DFT results

According to r²SCAN, TaNiAl [P-6m2] has a density of states within about 0.2 eV of the Fermi level of 0.796 states/eV per atom and a mean Fermi velocity of 2.372 10⁵ m/s.
At the PET-MAD-S 1.6 (machine-learned potential) level, In7As2P5 [R3m] shows a bulk modulus of 62 GPa.
According to rev-vdW-DF2, 2H-tin disulfide (+2.4% strain along the [11-20] axis, no transverse cell relaxation) has an energy relative to the unstrained cell of 4.504 meV/atom and a uniaxial stress, positive in tension of 2.653 GPa.
As measured, ZnSe (P63mc) has a volume of 22.39 Å³/atom (diffraction). According to PET-MAD-S 1.6 (machine-learned potential), wurtzite zinc selenide has a volume of 22.8 Å³ per atom.